DFT results

Calculations on ordered Li₃P₀.₅As₀.₅ (P6̄m2, no. 187) ((101̄0) biaxial strain, ε = +3%) with PET-MAD-S 1.6 (machine-learned potential) yield a volume of 16.1 Å³ per atom.

With PET-OMAD-S (machine-learned potential), we obtain for ordered Zr₀.₂₅Ti₀.₇₅O₂ (P2/m, no. 10) ((100) biaxial strain, ε = +1.5%) a volume of 11.0 Å³ per atom.

Calculations on SrPbTi₂O₆ (Pmm2, no. 25) ((100) biaxial strain, ε = +0.8%) with MACE-MPA-0 (machine-learned potential) yield a volume of 13.0 Å³ per atom.

Calculations on TiCrAlC (P6̄m2, no. 187) (P3m1-ordered, unlike-pair fraction 0%) with PBEsol yield a volume of 12.1 Å³ per atom.

With PBE, we obtain for SnZn₂O₃ (P3m1, no. 156) a volume of 14.4 Å³ per atom.

With MACE-MPA-0 (machine-learned potential), we obtain for ZrWTe₈ (P422, no. 89) a volume of 30.2 Å³ per atom.

Calculations on Pb2HfNbO6 (I4mm) with PBEsol yield a volume of 13.7 Å³ per atom.

Calculations on Ga₂AlAs₃ (Imm2, no. 44) with PBE yield a volume of 23.9 Å³ per atom.

With MACE-MPA-0 (machine-learned potential), we obtain for PtCu₅ (R3̄m, no. 166) a volume of 15.6 Å³ per atom.

Calculations on ordered In₀.₇₅Ga₀.₂₅N (P3m1, no. 156) ((101̄0) biaxial strain, ε = +3.6%) with PBE yield a volume of 15.7 Å³ per atom.

With PET-OMat-S+D3(BJ) (machine-learned potential), we obtain for ordered MoS₁.₅Se₀.₅ (Pmm2, no. 25) a volume of 18.0 Å³ per atom.

With PBEsol, we obtain for Ba₂SnTiO₆ (P4/mmm, no. 123) ((110) biaxial strain, ε = +1%) a volume of 13.5 Å³ per atom.

With PET-MAD-S 1.6 (machine-learned potential), we obtain for HfTa₂WC₄ (R3m, no. 160) a volume of 11.2 Å³ per atom.

With PET-MAD-S 1.6 (machine-learned potential), we obtain for Hf₃NbO₈ (P4̄m2, no. 115) a volume of 10.9 Å³ per atom.

With PBE, we obtain for cubic SrNbO₃ ((110) biaxial strain, ε = +1.5%) a volume of 13.6 Å³ per atom. As measured, unstrained SrNbO3 (Pnma) has a volume of 13.07 Å³/atom (diffraction).

Calculations on cubic SrHfO₃ (Pm3̄m, no. 221) with CHGNet 0.3.0 (machine-learned potential) yield a volume of 14.2 Å³ per atom.